Computed values

Crystal	Symmetry	Case	Method	Remark	Result	experiment
AlFe$_{2}$TiO$_{6}$	No. 123	-	r2SCAN	-	formation energy -1.29 eV/atom	-
Ba2MgMnO6	Fm-3m	-	CHGNet 0.3.0 (machine-learned potential)	-	average volume per atom 13.5 A^3/atom	-
Cu$_{3}$AgPd$_{2}$	No. 139	-	PBEsol	-	formation energy -0.07 eV/atom	-
ReB$_{3}$	No. 166	-	r2SCAN	-	formation energy -0.10 eV/atom	-
Li$_{2}$Au	No. 62	-	PET-OMAD-S (machine-learned potential)	-	formation energy -0.42 eV/atom	-
OsBa$_{2}$As$_{2}$	No. 139	-	PBEsol	-	formation energy -0.22 eV/atom	-
CaSbO3	R-3	+4.5% shear strain between [11-20] and [0001]	mBEEF	-	strong-absorption onset (α = 10 μm⁻¹) 2.382 eV; reflectance at 589 nm 22.07 %; n at 589 nm 2.771; extinction coefficient at 589 nm 0.035; n at 193 nm 2.006; extinction coefficient at 193 nm 1.107	-
Co$_{2}$Ta	No. 139	-	PBEsol+DMFT	-	calculated energy band gap 0.00 eV	-
Ga$_{3}$PAsSb	No. 156	-1% uniaxial strain along [0001]	PBEsol	-	average volume per atom 23.6 A^3/atom	-
Co$_{7}$Mn	No. 225	+2% biaxial strain in the (001) plane	LAK	-	average DOS within approximately ±0.2 eV of the Fermi level 0.540 states/eV per atom; spin polarization P close to the Fermi level -55.66 %; maximum local spin moment 3.323 μ_B	-
ZrMnIr	Imma	+0.75% biaxial strain in the (001) plane	MACE-MPA-0 (machine-learned potential)	-	average volume per atom 16.2 A^3/atom	-
W3MoO12	I4mm	-	WC	-	average volume per atom 13.9 A^3/atom	-
ZrNiO$_{3}$	No. 148	-	rigid-ion Morse (force field)	-	average volume per atom 11.7 A^3/atom	-
Al$_{4}$AgPt$_{2}$Ru	No. 47	-	PBEsol	-	formation energy -0.69 eV/atom	-
RhCs$_{3}$F$_{6}$	No. 225	-	BLYP	doubtful: it includes the strain energy of another functional's geometry	formation energy -2.44 eV/atom	-
Zn$_{6}$Mo	No. 225	-	PET-OMat-S (machine-learned potential)	-	formation energy -0.05 eV/atom	-
Mg$_{4}$HgSe$_{2}$Te$_{3}$	No. 160	+1.6% uniaxial strain along [11-20]	r2SCAN	-	average volume per atom 31.2 A^3/atom	-
Ru2RhCo4Ni	P4/mmm	-	rVV10	-	average DOS within approximately ±0.2 eV of the Fermi level 1.528 states/eV per atom; spin polarization P close to the Fermi level -12.16 %; maximum local spin moment 1.067 μ_B	-
MoCs$_{2}$Br$_{5}$I	No. 107	-	OFR2	-	average DOS within approximately ±0.2 eV of the Fermi level 0.667 states/eV per atom; spin polarization P close to the Fermi level 100 %; maximum local spin moment 1.712 μ_B	-
Lu$_{2}$Se$_{3}$	No. 148	-	PBEsol	-	m$_{e}$* 0.57 m₀	-
PbTa$_{8}$	No. 139	-	r2SCAN+SOC	-	average DOS within approximately ±0.2 eV of the Fermi level 0.994 states/eV per atom	-
Sn9Si2C	P3m1	-	MACE-MPA-0 (machine-learned potential)	-	G$_{H}$ 16.06 GPa; E$_{Hill}$ 43.15 GPa; C$_{11}$ 64.26 GPa; C$_{12}$ 36.10 GPa; C$_{13}$ 32.56 GPa; C$_{33}$ 85.02 GPa	-
Cs$_{2}$GeF$_{6}$	No. 225	-	r2SCAN	without LO-TO splitting	ω$_{max}$(Γ) 599 1/cm	highest zone-centre phonon = 614 cm⁻¹ (powder, Raman)
NbScBa$_{2}$O$_{6}$	No. 38	-4.5% biaxial strain in the (010) plane	LDA	-	m$_{e}$* 0.82 m₀	-
Cu4HfZrSe6	Pm	+0.8% uniaxial strain along [010]	rev-vdW-DF2	-	average volume per atom 21.6 A^3/atom	-
O1-NiO2	P-3m1	-1.6% uniaxial strain along [1-100]	PBEsol0	-	calculated minimum direct band gap 3.678 eV	-
BeHgZn2S3Se	Cm	-	r2SCAN+rVV10	-	calculated energy band gap 1.53 eV	-
AuTaF6	P42/mcm	on the lattice of AgTaF6	PBEsol	-	C$_{11}$ 53.39 GPa; C$_{12}$ 46.87 GPa; C$_{13}$ 37.26 GPa; C$_{33}$ 54.35 GPa; C$_{44}$ -0.06 GPa	-
ordered ZrS$_{0.5}$Se$_{1.5}$	No. 2	-	r2SCAN+D3(BJ)	-	formation energy -1.64 eV/atom	-
SnCuBaF$_{6}$	No. 5	-	PBEsol	-	average volume per atom 18.0 A^3/atom	-
ordered In$_{0.875}$Al$_{0.125}$Sb	No. 38	-	vdW-DF3-opt1	doubtful: it includes the strain energy of another functional's geometry	formation energy -0.08 eV/atom	-
AlNi$_{6}$Co$_{5}$	No. 71	-	HSE03	-	average DOS within approximately ±0.4 eV of the Fermi level 0.366 states/eV per atom; spin polarization P close to the Fermi level -41.92 %; maximum local spin moment 2.267 μ_B	-